AgAlSTe in Cc by WC → directionally averaged hole effective mass (harmonic mean) 0.344 m_0, G_Hill 17.60 GPa, Young's modulus (Voigt–Reuss–Hill average) 48.04 GPa, Γ-point frequency of the computational cell's topmost phonon branch 423.5 1/cm, Poisson's ratio from the Hill-averaged bulk and shear moduli 0.365, speed of sound (longitudinal, polycrystalline) 4.114 km s⁻¹
Y2GeCl2 in R-3m, neutral Cl-on-Ge antisite, 35-atom cell, from the pure elements by PET-OMat-S+D3(BJ) (machine-learned potential) → formation enthalpy -1.61 eV
Sn2Ta2S7Se in P3m1, antimony replacing sulfur (site 1 of 7), site fraction 1/28 by r²SCAN → electronic density of states near the Fermi level (within about 0.4 eV) 0.328 states/eV per atom
Ti5In in P-62m, (10-10) surface, 4.4 Å film by r2SCAN+SOC → work function φ 3.43 eV
TiVO4 in I-4m2 by r²SCAN → electronic density of states near the Fermi level (within about 0.4 eV) 0.431 states/eV per atom, spin polarization around the Fermi energy 99.06 %, maximum spin magnetic moment on a single atom 1.047 Bohr magnetons, TiO2–VO2 mixing energy (I41/amd endmembers as reference) 31.82 meV atom⁻¹
SrIrO4 in C2/c by r²SCAN → volume 14.9 Å³ per atom
Mo5Ge3 in C2/c by GGA-PBEsol → electronic density of states near the Fermi level (within about 0.4 eV) 0.692 states/eV per atom
NbTa4Ti2 in P-1 by GGA-PBEsol → volume 17.3 Å³ per atom
Al7Cu2Sc3 in C2/m, neutral aluminum vacancy (6-fold site), vs. pure elements, 36 atoms/cell by r2SCAN-L (remark: doubtful: it includes the strain energy of another functional's geometry) → formation enthalpy 1.69 eV
InPt2Mg (1 0 0) in I4/mmm, film 8.3 angstroms in thickness by HISS (remark: doubtful) → electronic density of states near the Fermi level (within about 0.2 eV) 0.304 states/eV per atom
Ni3Al (trinickel aluminide) in Pmmn, (1 0 0) face, film 8.1 angstroms in thickness by HSE12s → calculated E_g 0.00 eV [experiment: bulk Ni3Al (Cu3Au type, Pm-3m): band gap 0 eV (a metal, no gap)]
D019 WIr3 in P63/mmc by GGA-PBEsol → cell parameter a 5.487 angstrom, cell length c 4.385 angstrom [experiment: a = 5.496, c = 4.39 Å (diffraction)]